DFT results

tetragonal intermetallic CrPt6In (P4/mmm, No. 123), Pb at the In position, 1 of 4 replaced / DFT (PBEsol) / average DOS within approximately ±0.4 eV of the Fermi level: 0.926 states/eV per atom / spin polarization near EF: 45.37 % / total spin magnetic moment of the cell: 9.783 μB / maximum local spin moment: 2.518 μB
triclinic indium aluminum antimonide (In5Al2Sb7) (P1, No. 1), neutral Sb-on-In antisite (site 2 of 3), 42-atom host supercell / r2SCAN meta-GGA / avg. 1NN radial relaxation around the defect (+ outward, − inward): 0.132 angstrom / greatest distance moved by any host atom: 0.145 angstrom
intermetallic Zr2CoGa3, thin film exposing the (10-10) face, ~9 Å thick, indexed on the ordered crystal's axes, outermost Ga replaced by Sn / r2SCAN meta-GGA / electron work function: 3.76 eV
orthorhombic Ag2SbS3 (Imm2, No. 44) / PET-MAD-S 1.6 (machine-learned potential) (remark: without LO-TO splitting) / highest phonon wavenumber at q = 0 (without LO–TO splitting): 350 cm^-1
FePt2Ni2 (R3m), (11-20) surface, 8.0 Å film / r2SCAN meta-GGA / average DOS within approximately ±0.2 eV of the Fermi level: 0.760 states/eV per atom / spin polarization near EF: -60.96 % / maximum local spin moment: 3.280 μB
Ge4SSe3, B substituting for Ge (site 3 of 4) in a sheet, 1 in 16 / HSE06 hybrid DFT / maximum local spin moment: 0.156 μB
tetragonal ordered AgBr0.75I0.25 (I-42m, No. 121) / r2SCAN meta-GGA / lattice parameter a: 6.328 angstrom / cell length c: 12.63 angstrom
tetragonal barium lanthanum iron sulfide (BaLa2FeS5) (I4/mcm, No. 140) / r2SCAN meta-GGA / maximum local spin moment: 3.330 μB
WRh (P4/mmm), (101) surface, 4.5 Å film / DFT (PBEsol) / E_surf: 2.77 J m-2
A15 SnMo3 (Pm-3n, No. 223), Na at the Sn position, 1 of 8 replaced / r2SCAN meta-GGA / lattice parameter a: 5.085 angstrom / average bond length at the dopant site (12 nearest neighbors): 2.818 angstrom / atomic volume change ΔΩ/Ω0: -0.506 %
monoclinic Cd2ZnMg3S3Se3 (Cm, No. 8) / AM05 (remark: doubtful: it includes the strain energy of another functional's geometry) / MgZnSSe–MgCdSSe mixing energy (Cm endmembers as reference): -1.787 meV/atom
tetragonal hafnium germanate (I41/amd, No. 141) / MACE-MPA-0 (machine-learned potential) / volume: 11.9 Å3/atom; vs experiment: HfGeO4 (I41/a): volume = 10.34 Å³/atom (diffraction)
tetragonal CaSr2BaSb2O (I4mm, No. 107), (100) surface, t_film = 4.9 Å / DFT-LDA / electron affinity (EA): 0.77 eV
hexagonal Bi2Ge3O9 (P63/m, No. 176), Zn at the Bi position, 1 of 4 replaced / DD-r²SCANH / calculated max. energy gap near EF: 4.600 eV / calculated gap between the highest occupied and lowest unoccupied levels: 0.169 eV / maximum local spin moment: 0.120 μB
Au2Cu (I4/mmm), (001) surface, 5.7 Å film / DFT-LDA (remark: doubtful: it includes the strain energy of another functional's geometry) / E_surf: 1.17 J m-2
ZrAgZn2 (Fm-3m), Mg substituting for Zn, 1 in 16 / r2SCAN meta-GGA / average DOS within approximately ±0.4 eV of the Fermi level: 0.397 states/eV per atom
Y4CS3 (I4/mmm), Cl substituting for S (site 1 of 2), 1 in 12 / DFT (PBEsol) / substitution energy: 1.10 eV
tetragonal intermetallic Ag4Al (I4/m, No. 87), (110) surface, t_film = 13.5 Å / DFT-LDA / electron work function: 4.49 eV
tetragonal intermetallic BaPt2Zn2 (I4/mmm, No. 139), K at the Ba position, 1 of 5 replaced / PET-OMat-S (machine-learned potential) / substitution energy: 1.63 eV
rhombohedral tin germanide (SnGe13) (R3m, No. 160), neutral vacancy on the Ge sublattice (site 13 of 13), 42-atom host supercell / DFT-LDA / total spin magnetic moment of the cell: 0.000 μB / maximum local spin moment: 0.000 μB
orthorhombic thorium aluminum carbide (Th2Al2C3) (Pnnm, No. 58) / r2SCAN meta-GGA / lattice parameter a: 5.434 angstrom / b-axis lattice constant: 11.59 angstrom / cell length c: 3.510 angstrom / calculated density: 8.321 g/cm³ / average nearest-neighbor distance: 2.189 angstrom / shortest interatomic distance: 1.973 angstrom
RbBiF6 (R-3), (11-20) surface, 3.9 Å film / HSE06 hybrid DFT / electron affinity (EA): 5.57 eV
cubic titanium arsenide (Ti4As3) (I-43d, No. 220), vanadium at the Ti position, 1 of 16 replaced / r2SCAN meta-GGA / average DOS within approximately ±0.4 eV of the Fermi level: 0.771 states/eV per atom
tetragonal titanium nickel silicide (TiNi2Si2) (P4/nmm, No. 129), (100) surface, t_film = 5.4 Å / r2SCAN meta-GGA / average DOS within approximately ±0.2 eV of the Fermi level: 0.695 states/eV per atom